Simulation summary

compound & symmetry & case & method & remark & result & experiment \\
\hline
P2S3 & P-1 & - & rVV10 & doubtful & CBM effective mass 0.99 m_0 & - \\
In3NAsSb & P3m1 & +1% strain along [1-100], no Poisson relaxation & r²SCAN & doubtful & intrinsic resistivity at 300 K 112 μΩ-cm & - \\
ordered CsAgZn0.5Hg0.5Se2 & C222 & - & WC & - & calculated band gap 0.3 eV & - \\
ordered MgZn0.5Cd0.5PtO4 & Imm2 & - & HSE06 & without LO-TO splitting & highest Γ-point phonon frequency 699 cm⁻¹ & - \\
WOBr2I2 & C2/m & - & r²SCAN & - & DOS within ~0.2 eV of EF 0.087 states/eV per atom & - \\
TiGeO4 & Pmc21 & - & HSE06 & - & calculated band gap 4.5 eV & - \\
stannite-type Cu2MnSnS4 & - & - & r²SCAN & - & net spin moment 0.6 Bohr magnetons per atom & saturation moment per atom = 0.5875 μB (in a saturating field, 1.4 K, vibrating-sample magnetometry) \\
CaLaPdZn2 & Imm2 & +2.4% (100) biaxial strain & HSE06 & - & calculated band gap 0.0 eV & - \\
BiO2 & C2/c & - & LDA & - & mean atomic volume 14 Å³/atom & volume = 13.98 Å³/atom (diffraction) \\
PbMg2ZnSe4 & Pm & using the PbCd2ZnSe4 cell parameters & PET-MAD-S 1.6 (machine-learned potential) & - & frequency of the lowest Γ-point optical mode (negative values denote imaginary frequencies) 33.89 cm⁻¹ & - \\
CsRbSiH6 & F-43m & - & GGA-PBEsol & - & mean atomic volume 15 Å³/atom & - \\
MgP2O6 & P-31m & - & SevenNet-0 (machine-learned potential) & - & enthalpy of formation -2.2 eV per atom & - \\
SrCuSeF & P4/nmm & - & GGA-PBEsol & - & B0 68 GPa & - \\
Sc4BiTe4 & C2/m & - & PET-MAD-S 1.6 (machine-learned potential) & - & mean atomic volume 29 Å³/atom & - \\
Sr2SbCl & R-3m & - & r²SCAN & - & frequency of the lowest Γ-point optical mode (negative values denote imaginary frequencies) 68.81 cm⁻¹ & - \\
Au2InSn3 & P-4m2 & - & r²SCAN & - & product of resistivity and electron mean free path along the c direction 13.23 10⁻¹⁶ Ω m² & - \\
LiInS2 & P3m1 & - & LDA & doubtful & hole effective mass (harmonic mean over directions) 0.627 m_0 & - \\
ordered GaAs0.8Sb0.2 & Imm2 & - & r2SCAN+D3(BJ) & - & mean atomic volume 24 Å³/atom & - \\
In3AsS2Se4 & Cm & using the Sb3AsS2Se4 cell parameters & rVV10 & without LO-TO splitting & highest Γ-point phonon frequency 228 cm⁻¹ & - \\
RuGe2 & C2/m & - & HSE06 & - & mean atomic volume 15 Å³/atom & - \\
columbite TiO2 & - & +1.8% shear deformation between [001] and [100] & r²SCAN & - & strain energy 1.360 meV/atom; shearing stress 2.368 GPa & - \\
L12-ordered Au3Cu & - & -2% (110) biaxial strain & r²SCAN & without LO-TO splitting & highest Γ-point phonon frequency 170 cm⁻¹ & - \\
CsIF6 & R-3 & - & evGW0@r2SCAN & - & calculated minimum vertical band gap 7.393 eV & - \\
Ag2CdSnTe4 & I-42m & - & PET-OMat-S (machine-learned potential) & - & enthalpy of formation -0.2 eV per atom & - \\
AuBe & P213 & - & r²SCAN & - & λe-ph 0.716; electron mean free path (EMFP) at room temperature 6.964 nm & electron–phonon coupling constant = 0.54 (cubic FeSi-type B20, by McMillan's formula, specific heat and McMillan inversion) \\
ordered PtS0.6SeTe0.4 & P3m1 & at a pressure of 8 GPa & HSE06+D3(BJ) & - & mean atomic volume 18 Å³/atom & - \\
Fe3MnB2 & Fmm2 & - & GGA-PBEsol & - & net spin moment 0.9 Bohr magnetons per atom & - \\
SiGe2P4 & Fd-3m & - & r2SCAN+rVV10 & - & enthalpy of formation 0.2 eV per atom & - \\
HfS2 & R-3m & at a pressure of 1 GPa & HSE06+D3 & - & mean atomic volume 22 Å³/atom & - \\
δ-GaSe & - & +2% strain applied along the [1-100] axis & r2SCAN+D3(BJ) & - & mean lateral strain ε_lat -0.451 % & - \\
CsIrS2 & P63/mmc & - & r²SCAN & - & mean atomic volume 22 Å³/atom & - \\
TiCr2 & Fd-3m & +1.12% shear deformation between [001] and [110] & HSE12 & - & DOS within ~0.2 eV of EF 0.286 states/eV per atom; strain energy 0.504 meV/atom; shearing stress 1.143 GPa & - \\